Computed values

Q: What does DFT-r2SCAN give for MnAu2Ag6 (space group P-1) (-1% uniaxial strain along [100])?
A: The computed band gap is 0.00 eV.

Q: What does SCAN give for CaWO4 (space group I41/a) (+6.75% shear strain between [110] and [001])?
A: The computed band gap is 4.52 eV.

Task: estimate the HSEsol result for tetragonal VBAsO (space group P4/nmm, tetragonal).
Answer: computed band gap 0.00 eV

Q: What does rVV10 give for monoclinic C6Cl4S6Fe2 (space group C2/m, monoclinic) (at 2 GPa)?
A: The computed band gap is 1.34 eV.

Q: What does DFT-PBEsol give for orthorhombic Ti2Ca2O5 (space group Pmmm, orthorhombic) (remark: doubtful: it relaxed to a cell whose proportions differ from the given one's by over 8%)?
A: The computed band gap is 0.00 eV.

Q: What does DFT-HSE06 give for tetragonal β-bismuth oxide (+0.5% uniaxial strain along [110])?
A: The computed band gap is 2.83 eV.
Measurements on unstrained Bi2O3 (β, tetragonal, P-421c) find a band gap of 2.58 eV.

Q: What does DFT-r2SCAN give for TiNb3Ga4 (space group Pmm2) (+3% biaxial strain in the (001) plane)?
A: The computed band gap is 0.00 eV.

Task: estimate the DFT-r2SCAN result for Cd2Hg2S3Se (space group Pm) (-2.25% biaxial strain in the (010) plane).
Answer: computed band gap 0.44 eV

Task: estimate the HISS result for hexagonal Cu3Nb4 (space group P6/mmm, hexagonal).
Answer: computed band gap 0.00 eV

Task: estimate the r2SCAN+D3(BJ) result for trigonal Mo2VS4Te2 (space group P3m1, trigonal) (on the lattice of WMo2S4Te2).
Answer: computed band gap 0.00 eV

Task: estimate the TASK result for delafossite copper aluminum oxide (space group R-3m, rhombohedral) (+3% uniaxial strain along [1-100]) (remark: doubtful: the result may owe much to the strain of another method's geometry).
Answer: computed band gap 2.64 eV

Task: estimate the WC result for monoclinic ordered PtNiGe1.5Si0.5 (space group Pm, monoclinic).
Answer: computed band gap 0.00 eV

Task: estimate the DFT-r2SCAN result for cubic BaFeO3 (space group Pm-3m) (+2.4% uniaxial strain along [001], other dimensions held).
Answer: computed band gap 0.00 eV

Task: estimate the DFT-PBEsol result for orthorhombic Si2CP4 (space group Aea2, orthorhombic).
Answer: computed band gap 0.00 eV

Task: estimate the DD-r2SCANH result for orthorhombic Hf3GeO8 (space group Cmmm, orthorhombic).
Answer: computed band gap 3.34 eV

Q: What does DFT-HSE06 give for orthorhombic aluminum tetraoxycarbide (space group Cmc21, orthorhombic) (+1% uniaxial strain along [100])?
A: The computed band gap is 5.18 eV.

Q: What does revM06 give for orthorhombic ZnCu2SiS2Se2 (space group Fmm2, orthorhombic) (at 4 GPa)?
A: The computed band gap is 3.85 eV.

Q: What does DFT (LDA) give for C4H6N4O3Te2 (space group P-1)?
A: The computed band gap is 2.55 eV.

Q: What does DFT-r2SCAN give for orthorhombic CoVGe (space group Pnma, orthorhombic) (-0.8% biaxial strain in the (001) plane)?
A: The computed band gap is 0.00 eV.

Task: estimate the DFT-HSE06 result for rhombohedral potassium hexachlorocadmate (space group R-3c, rhombohedral) (-3% biaxial strain in the (0001) plane).
Answer: computed band gap 5.45 eV

Task: estimate the PBE0 result for In3AlP2Sb2 (space group Amm2) (+2% uniaxial strain along [100]).
Answer: computed band gap 1.19 eV

Q: What does HSE06+D3 give for monoclinic ordered ScSbSe1.5Te1.5 (space group Pm, monoclinic) (at 1 GPa)?
A: The computed band gap is 0.63 eV.

Q: What does rev-vdW-DF2 give for orthorhombic ordered Zr1.5Ti1.5TaN (space group Fmmm, orthorhombic)?
A: The computed band gap is 0.00 eV.

Task: estimate the DFT-PBEsol result for monoclinic AlIn4Mg4 (space group Cm, monoclinic).
Answer: computed band gap 0.00 eV

Task: estimate the DFT-r2SCAN result for monoclinic Y3AsS3 (space group Cm, monoclinic) (on the lattice of In3AsS3).
Answer: computed band gap 1.78 eV

Q: What does HSE06+D3(BJ) give for Hf2Sn3S10 (space group C2/m) (on the lattice of Hf2Sn3Se10)?
A: The computed band gap is 1.29 eV.

Q: What does DFT-HSE06 give for tetragonal ordered Rb0.5K0.5HI2 (space group I422, tetragonal) (-1.5% uniaxial strain along [100])?
A: The computed band gap is 4.68 eV.

Task: estimate the optB88-vdW result for trigonal PtNbSTe3 (space group P3m1, trigonal).
Answer: computed band gap 0.00 eV

Q: What does DFT-HSE06 give for orthorhombic TiLa3O4Cl5 (space group Pnma, orthorhombic)?
A: The computed band gap is 5.15 eV.

Q: What does vdW-DF-cx give for trigonal NaKFrSb (space group P-3m1, trigonal) (on the lattice of FrRbNaSb)?
A: The computed band gap is 0.28 eV.

Task: estimate the DFT-r2SCAN result for tetragonal cesium copper tribromide (space group I4/mmm, tetragonal).
Answer: computed band gap 0.18 eV
In experiments on CsCuBr3 (orthorhombic, face-sharing octahedral dimers, C2221), the band gap is 1.8 eV (powder, 300 K, diffuse reflectance UV-Vis).

Task: estimate the DFT-HSE06 result for monoclinic ordered Mg0.5Hg0.25Zn0.25Se0.75S0.25 (space group Cm, monoclinic) (at 3 GPa).
Answer: computed band gap 2.39 eV